Q: What does r2SCAN+D3(BJ) give for Sc2Cl2I3Br (P1)?
A: The mean atomic volume is 34 Å³/atom.

Q: What does r²SCAN give for Si3CN4 (Pm)?
A: The mean atomic volume is 11 Å³/atom.

Task: estimate the GGA-PBEsol result for Cd2HgZnTe4 (Pm).
Answer: mean atomic volume 33 Å³/atom

Q: What does AM05 give for cesium dibromoiodide (CsIBr2) (R-3m)?
A: The mean atomic volume is 39 Å³/atom.

Q: What does OFR2 give for InMg3N (Pm-3m)?
A: The mean atomic volume is 16 Å³/atom.

Q: What does HISS give for ZnFeRuTa (Imm2) (remark: doubtful)?
A: The mean atomic volume is 14 Å³/atom.

Task: estimate the HSE result for La2Pd2PBiO2 (P4mm).
Answer: mean atomic volume 20 Å³/atom

Task: estimate the HSE result for Zn4Pt2Ba (I4/mmm).
Answer: mean atomic volume 18 Å³/atom

Q: What does PET-MAD-S 1.6 (machine-learned potential) give for Cu2STe (R3m)?
A: The mean atomic volume is 21 Å³/atom.

Q: What does HSE give for Mg3Te2Cl2 (I213)?
A: The mean atomic volume is 25 Å³/atom.

Q: What does HSEsol give for B2 cobalt monosilicide?
A: The mean atomic volume is 10 Å³/atom.

Q: What does SevenNet-0 (machine-learned potential) give for GaNbF6 (P312) ((0001)-plane biaxial strain: +1.6%) (remark: doubtful: it relaxed to a cell whose proportions differ from the given one's by over 8%)?
A: The mean atomic volume is 19 Å³/atom.

Task: estimate the r²SCAN result for AlCu2BS4 (I-4).
Answer: mean atomic volume 16 Å³/atom

Task: estimate the MACE-MPA-0 (machine-learned potential) result for Mg5O2Te3 (I-4m2).
Answer: mean atomic volume 23 Å³/atom

Task: estimate the GGA-PBEsol result for HfTaNi2Ge4 (P4mm).
Answer: mean atomic volume 15 Å³/atom

Q: What does HSE give for Ba2P (I4/mmm)?
A: The mean atomic volume is 36 Å³/atom.

Task: estimate the SOGGA result for Ga6HfSc (P4/mmm).
Answer: mean atomic volume 16 Å³/atom

Q: What does GGA-PBEsol give for In2Zr3Lu (P-3m1)?
A: The mean atomic volume is 22 Å³/atom.

Task: estimate the GGA-PBEsol result for Sb2CrO2S3 (I4/mmm).
Answer: mean atomic volume 16 Å³/atom

Q: What does GGA-PBEsol give for MoAl5 (R-3c)?
A: The mean atomic volume is 15 Å³/atom.
Experiment gives it a volume of 15.47 Å³/atom (diffraction).

Task: estimate the GGA-PBEsol result for CrNb6 (C2/m) (-0.5% uniaxial deformation along [100]).
Answer: mean atomic volume 17 Å³/atom

Task: estimate the PET-OMAD-S (machine-learned potential) result for Na2KP (Pmmn) ((001)-plane biaxial strain: -0.75%).
Answer: mean atomic volume 27 Å³/atom

Task: estimate the r²SCAN result for Bi2ZnCaBa (Cmc21) ((001)-plane biaxial strain: +1%).
Answer: mean atomic volume 34 Å³/atom

Q: What does SCAN+rVV10 give for LaH2Br (R-3m)?
A: The mean atomic volume is 19 Å³/atom.